C2H10Cl2N2 (P21/c): calculated and measured properties

Volume
- experiment: 9.33 Å³/atom (100 K, diffraction)
- calculated, r2SCAN+rVV10: 9.13 Å³/atom